{"compound": "KLiSc2Te4", "space_group": "R-3m, rhombohedral", "method": "HSE06", "calculated E_gap [eV]": 1.38}
{"compound": "CuMg2AlS4", "space_group": "Pmn21, orthorhombic", "method": "r2SCAN", "calculated E_gap [eV]": 2.66}
{"compound": "BiSc6Se4", "space_group": "Cmcm, orthorhombic", "method": "r2SCAN", "calculated E_gap [eV]": 0.00}
{"compound": "Si9C9F", "space_group": "P-3m1, trigonal", "method": "r²SCAN+rVV10", "calculated E_gap [eV]": 1.62}
{"compound": "Sr4Bi2O", "space_group": "I4/mmm, tetragonal", "method": "HSE06 with spin-orbit coupling", "calculated E_gap [eV]": 0.89}
{"compound": "GaAlO3", "space_group": "R3c", "method": "DD-RSH-CAM with spin-orbit coupling", "calculated E_gap [eV]": 7.49, "experiment": "GaAlO3 (alloy, R-3c): band gap 6.45 eV (film, XPS energy-loss onset)"}
{"compound": "Mg2Ni3O6", "space_group": "C2/m, monoclinic", "method": "HSE06", "calculated E_gap [eV]": 2.03}
{"compound": "SeO2", "space_group": "Ama2, orthorhombic", "method": "DD-RSH-CAM with spin-orbit coupling", "calculated E_gap [eV]": 6.53}
{"compound": "CdZnSb2", "space_group": "P212121, orthorhombic", "method": "HSE06", "calculated E_gap [eV]": 0.47}
{"compound": "Na3Lu4YAg2O10", "space_group": "R-3m, rhombohedral", "method": "r²SCANh", "calculated E_gap [eV]": 3.90}
{"compound": "BiNbO4", "space_group": "Cmc21, orthorhombic", "method": "HSE06", "calculated E_gap [eV]": 3.63, "experiment": "BiNbO4 (phase not stated): band gap 2.6 eV"}
{"compound": "ZnNiP2S6", "space_group": "P21", "method": "HSE06", "calculated E_gap [eV]": 2.75}
{"compound": "VGe2", "space_group": "P6222, hexagonal", "method": "HSE06", "calculated E_gap [eV]": 0.00}
{"compound": "BeGaB3O7", "space_group": "C2221, orthorhombic", "method": "evGW0", "calculated E_gap [eV]": 8.06}
{"compound": "CdGeN2", "space_group": "I-42d, tetragonal", "method": "DD-RSH-CAM with spin-orbit coupling", "calculated E_gap [eV]": 2.21}
{"compound": "RbCu2PaS4", "space_group": "Cmcm, orthorhombic", "method": "an optimally tuned hybrid with spin-orbit coupling", "calculated E_gap [eV]": 2.05}
{"compound": "CuMg2AlTe4", "space_group": "I-4, tetragonal", "method": "HSE06+D3", "calculated E_gap [eV]": 2.73}
{"compound": "RaBaAlNbO6", "space_group": "F-43m, cubic", "method": "r2SCAN", "calculated E_gap [eV]": 3.47}
{"compound": "distorted antiperovskite Ca3AsN", "method": "HSE06", "calculated E_gap [eV]": 1.68}
{"compound": "Mg7Cd5O12", "space_group": "P-3m1, trigonal", "method": "r2SCAN", "calculated E_gap [eV]": 0.77}
{"compound": "RbKCu2Te2", "space_group": "Cm, monoclinic", "method": "r2SCAN", "calculated E_gap [eV]": 0.79}
{"compound": "TiMo3Te8", "space_group": "P-3m1", "method": "HSE06", "calculated E_gap [eV]": 0.00}
{"compound": "LiMgCd2BeInS6", "space_group": "P2/m, monoclinic", "method": "HSE06", "calculated E_gap [eV]": 2.86}
{"compound": "NaSrGaO3", "space_group": "Cc, monoclinic", "method": "r2SCAN", "calculated E_gap [eV]": 3.43}
{"compound": "Ge5NbOF15", "space_group": "P1, triclinic", "method": "HSE06", "calculated E_gap [eV]": 4.66}
{"compound": "Be2GeSiAs4", "space_group": "P21, monoclinic", "method": "HSE06", "calculated E_gap [eV]": 1.23}
{"compound": "RbNaLiTlF6", "space_group": "C2/c, monoclinic", "method": "HSE06", "calculated E_gap [eV]": 5.61}
{"compound": "NaCa5Cr4Si5O20(AsO4)", "space_group": "I-4c2, tetragonal", "method": "r²SCAN+U", "calculated E_gap [eV]": 3.41}
{"compound": "B7O2N5F2", "space_group": "P21/m, monoclinic", "method": "DD-r²SCANH", "calculated E_gap [eV]": 7.73}
{"compound": "chalcopyrite ZnSiP2", "space_group": "I-42d", "method": "HSE06 with spin-orbit coupling", "calculated E_gap [eV]": 1.98, "experiment": "band gap 2.17 eV (chalcopyrite)"}
{"compound": "HfZrN2IBr", "space_group": "Pm, monoclinic", "method": "HSE06", "calculated E_gap [eV]": 2.78}
{"compound": "PbMgSe2", "space_group": "R-3m, rhombohedral", "method": "HSE06", "calculated E_gap [eV]": 0.93}